Computed values

formula  space group  functional  remark  result  experimental value
PdSO4  C2/c, #15  r2SCAN+U  -  net magnetization 0.0 μB/atom  -
EuMg(CO3)2  R-3c, #167  DFT (r2SCAN)  -  computed minimum direct band gap 1.13 eV  -
CaPt(CN)2  Imma, #74  DFT (r2SCAN)  -  density 4.66 g cm⁻³; energy relative to competing phases 230 meV/atom; cohesive energy of the solid 5.88 eV atom⁻¹; electronic DOS g(EF) 0.07 per eV per atom  -
GdIr4Zn  Cmmm, #65  DFT (r2SCAN)  -  G 69 GPa; elastic modulus 187 GPa  -
Gd2CBr  P63/mmc, #194  r2SCAN+rVV10  -  largest local moment 7.04 μ_B; saturation magnetisation μ_0M_s 2.02 T; absolute value of the spin polarization at EF 29 %; energy change from FM to the most stable non-FM ordering 11 meV per magnetic atom  -
TiF3  I41/a, #88  r2SCAN+U  -  average volume per atom 19 Å³/atom  TiF3 (R-3c): volume 14.53 Å³/atom (diffraction)
Ta2NS2  R-3m, #166  r2SCAN+rVV10  the magnetic order is undecided  largest local moment 0.17 μ_B; saturation magnetisation μ_0M_s 0.14 T; absolute value of the spin polarization at EF 24 %; energy change from FM to the most stable non-FM ordering 1.5 meV per magnetic atom  -
NaRaAs  P-62m, #189  r2SCAN+rVV10  -  average volume per atom 32 Å³/atom  -
MoBe2C2  P63/mmc  DFT (PBE)  -  bulk modulus B0 268 GPa  -
Cs3VO(CO3)(O2)2  Cm, #8  DFT (r2SCAN)  the crystal is unstable  energy required to liberate one O2 molecule -0.57 eV per molecule  -
LiCaC2N  P63mc, #186  r2SCAN+rVV10  -  computed minimum direct band gap 2.91 eV  -
Ba3TiS5  P63/mcm, #193  r2SCAN+rVV10  -  net magnetization 0.0 μB/atom  -